{"formula": "Mg4ZrAg5", "sg": "P4/mmm", "case": "(110) surface, 9.0 Å film", "xc": "PET-OMat-S (machine-learned potential)", "E_surf [J/m^2]": 0.91}
{"formula": "Pd₅Au₇", "sg": "No. 12", "xc": "DFT (PBEsol)", "cell volume per atom [Å³ per atom]": 16.0}
{"formula": "InAu₂Sb", "sg": "No. 187", "case": "(112̄0) facet, 8.6 Å slab", "xc": "r2SCAN meta-GGA", "remark": "doubtful", "mean density of states in a window of roughly ±0.2 eV centred on E_F [states/eV per atom]": 0.482}
{"formula": "CaZr₄Zn₅", "sg": "No. 123", "case": "(110) facet, 9.5 Å slab", "xc": "HSE06 hybrid DFT", "work function [eV]": 3.86}
{"formula": "CdSbO₂Cl", "sg": "No. 11", "case": "(110) facet, 6.6 Å slab", "xc": "r²SCAN+rVV10", "CBM depth below vacuum [eV]": 3.54}
{"formula": "Hf₃ZrS₄Te₄", "sg": "No. 6", "xc": "rev-vdW-DF2", "cell volume per atom [Å³ per atom]": 26.2}
{"formula": "Ag₅BiTe₆", "sg": "No. 12", "xc": "r2SCAN meta-GGA", "mean density of states in a window of roughly ±0.4 eV centred on E_F [states/eV per atom]": 0.530}
{"formula": "MnIr₃", "sg": "No. 187", "case": "(112̄0) facet, 6.7 Å slab", "xc": "r2SCAN meta-GGA", "remark": "doubtful", "work function [eV]": 4.56}
{"formula": "cubic pyrochlore calcium pyrotantalate", "case": "Pt_Ta defect, 1 out of 8", "xc": "r²SCAN+rVV10", "total spin magnetic moment of the cell [μB]": 1, "maximum atom-resolved spin moment [μB]": 0.183}
{"formula": "SnZnS2", "sg": "Cm", "case": "sheet, 3 layers", "xc": "r²SCAN+D3(BJ)", "remark": "doubtful", "VBM depth below vacuum [eV]": 6.10}
{"formula": "Sr₃Ni", "sg": "No. 182", "xc": "HSE06 hybrid DFT", "cell volume per atom [Å³ per atom]": 41.5}
{"formula": "WMo₂S₆", "sg": "No. 8", "case": "2D sheet, 4-layer-thick film", "xc": "rev-vdW-DF2", "remark": "doubtful", "CBM depth below vacuum [eV]": 4.64}
{"formula": "In6AlP3As4", "sg": "Cm", "case": "S substituting for As (site 4 of 4), 1 in 12", "xc": "MS1", "mean density of states in a window of roughly ±0.4 eV centred on E_F [states/eV per atom]": 0.370}
{"formula": "hexagonal Laves phase Be₂W", "case": "neutral V_W defect, 36 atoms per supercell", "xc": "DFT (PBEsol)", "mean density of states in a window of roughly ±0.4 eV centred on E_F [states/eV per atom]": 0.255}
{"formula": "Eu2SiS4", "sg": "P21/m", "xc": "PBEsol+U", "maximum atom-resolved spin moment [μB]": 6.741}
{"formula": "Nb₃VRu₄", "sg": "No. 123", "case": "neutral Vac_V defect, relative to the pure elements, supercell of 32 atoms", "xc": "DFT (PBEsol)", "formation energy E_f [eV]": 2.24}
{"formula": "AlBP₂", "sg": "No. 31", "case": "Zn_Al defect, 1 out of 8", "xc": "r²SCAN+D4", "remark": "doubtful", "total spin magnetic moment of the cell [μB]": 0.259, "maximum atom-resolved spin moment [μB]": 0.022}
{"formula": "WZnAl2", "sg": "I-4m2", "xc": "HSEsol", "mean density of states in a window of roughly ±0.2 eV centred on E_F [states/eV per atom]": 0.088}
{"formula": "ThCr2Si2-type BaRu2As2", "sg": "I4/mmm", "case": "(101) surface, 11.8 Å film", "xc": "r²SCAN+rVV10", "work function [eV]": 4.25}
{"formula": "In₃GaAl₄N₂P₆", "sg": "No. 8", "xc": "r2SCAN meta-GGA", "mixing energy relative to In₂Al₂NP₃ and Ga₂Al₂NP₃ in the P3m1 structure [meV atom⁻¹]": 39.43}
{"formula": "potassium lutetium tungstate", "sg": "No. 15", "xc": "r2SCAN meta-GGA", "unit cell dimension a [Å]": 10.63, "cell length b [Å]": 10.25, "unit-cell edge length c [Å]": 7.480, "expt.": "a = 10.576, b = 10.214, c = 7.487 Å (single crystal, single-crystal X-ray diffraction, on the paper's own axes)"}
{"formula": "Fr₄NaLi₃Te₄", "sg": "No. 121", "xc": "PET-MAD-S 1.6 (machine-learned potential)", "ΔE_f [eV per atom]": -1.18}
{"formula": "ZrCoHg", "sg": "No. 189", "xc": "DFT (PBEsol)", "cell volume per atom [Å³ per atom]": 16.8}
{"formula": "YTaO4", "sg": "Pmn21", "case": "neutral O vacancy (3-fold site), 24-atom cell", "xc": "HSE06 hybrid DFT", "theoretical largest spacing between adjacent energy levels near the Fermi level [eV]": 4.030, "theoretical HOMO-LUMO gap [eV]": 0.575, "expt.": "undoped YTaO4 (phase not stated): optical gap = 5.0 eV (luminescence excitation spectrum)"}